DFT results

crystal  symmetry  method  volume [Å3/atom]  experiment
VWC2  Imm2  PBEsol  10  -
Ag5In  R32  SevenNet-l3i5 (machine-learned potential)  19  -
AgLaCdF6  P-6  HSE06  14  -
Sr2Sb2Te  I4/mmm  r2SCAN  34  -
Y2SiSe  I41/amd  PBEsol  24  -
Cd2Zn3Se2Te3  Cm  r2SCAN  29  -
Cu2ZnTiS4  Pmn21  r2SCAN  19  -
HgPo  Fm-3m  PBEsol  29  volume 30.52 Å³/atom (diffraction)
Ti2IrCo2NiAl2  P-4m2  PET-OMat-S (machine-learned potential)  13  -
Co4Ni  Immm  EAM (force field)  12  -
CaMg2CdSe4  I4/mmm  r2SCANh  23  -
CsRbK2Ca4Sb4  I4mm  PET-OMat-S (machine-learned potential)  41  -
Ti6RhNi5  C2/m  MACE-MPA-0 (machine-learned potential)  14  -
Pd2AgAuSb8  I4/mmm  SevenNet-l3i5 (machine-learned potential)  25  -
ZrTi2MoZn2  Cmmm  r2SCAN+SOC  17  -
Zn5Cd3Te8  P1  PBEsol  36  -